V₂Ti₄ZrN₇ in R3m, no. 160, +2% equibiaxial strain in (0001) | PBE | volume 9.9 Å³/atom
ordered ZnSn₀.₅Si₀.₂₅Ge₀.₂₅N₂ in P1, no. 1 | SevenNet-0 (machine-learned potential) | volume 12.6 Å³/atom
InAlSb2 in Cm, -1% uniaxial strain along [010] | MACE-MPA-0 (machine-learned potential) | volume 26.2 Å³/atom
In₂NAs in P4̄m2, no. 115 | PBEsol | volume 21.1 Å³/atom
MoFeP2 in P-3m1 | LDA | volume 12.6 Å³/atom
ordered LiTa₀.₅Nb₀.₅O₃ in R3, no. 146, -1% equibiaxial strain in (0001) | SevenNet-l3i5+D3(BJ) (machine-learned potential) | volume 10.6 Å³/atom
MnSn₂O₄ in Fd3̄m, no. 227 | PBE+U | volume 14.9 Å³/atom
aluminium antimonide (AlSb), -2.4% uniaxial strain parallel to [110] | PBEsol | volume 28.8 Å³/atom [observed: unstrained AlSb (F-43m): volume 28.86 Å³/atom (diffraction)]
Cd4Ni2O7 in Cmce | PBE+U | volume 12.4 Å³/atom
ZrWN2 in P-6m2, at 4 GPa | SevenNet-0 (machine-learned potential) | volume 10.4 Å³/atom
HfSi₅Ge₆ in P4̄m2, no. 115 | PBEsol | volume 22.5 Å³/atom
ordered MoSe₀.₅Te₁.₅ in P3m1, no. 156 | rev-vdW-DF2 | volume 24.0 Å³/atom
Al₃BN₄ in P3m1, no. 156 | PBE | volume 9.5 Å³/atom
ZnMg₂O₃ in P3̄m1, no. 164, -1% uniaxial strain parallel to [0001] | PBEsol | volume 9.4 Å³/atom
In₂Ag in P3̄m1, no. 164 | PET-OMat-S (machine-learned potential) | volume 23.6 Å³/atom [observed: In2Ag (I4/mcm): volume 22.17 Å³/atom (diffraction)]
ordered Sn₀.₃₇₅Si₀.₁₂₅Ge₀.₅ in Cm, no. 8, +1% equibiaxial strain in (001) | r²SCAN | volume 27.2 Å³/atom
VZr₂HfN₄ in P4mm, no. 99, -1% equibiaxial strain in (001) | MACE-MPA-0 (machine-learned potential) | volume 11.3 Å³/atom
NbBiBa₂O₆ in P4/mmm, no. 123, at 6 GPa | PBE | volume 15.5 Å³/atom
rock salt lanthanum monoarsenide, +4.5% equibiaxial strain in (001) | vdW-DF-cx | volume 31.4 Å³/atom [observed: unstrained LaAs (Fm-3m): volume 28.72 Å³/atom (diffraction)]
VHfN₂ in P6̄, no. 174 | r²SCAN | volume 10.9 Å³/atom
yttrium nickel borocarbide (YNi₂B₂C) in I4/mmm, no. 139, at 6 GPa | PBE | volume 10.6 Å³/atom
cubic perovskite barium titanium oxide | PBE+U | volume 13.2 Å³/atom [observed: volume 12.89 Å³/atom (diffraction)]
gallium(III) nitride (GaN) | PBEsol | volume 11.4 Å³/atom [observed: volume 11.52 Å³/atom (diffraction)]
ordered PbZr₀.₅Ti₀.₅O₃ in P4/mmm, no. 123 | PBE | volume 13.6 Å³/atom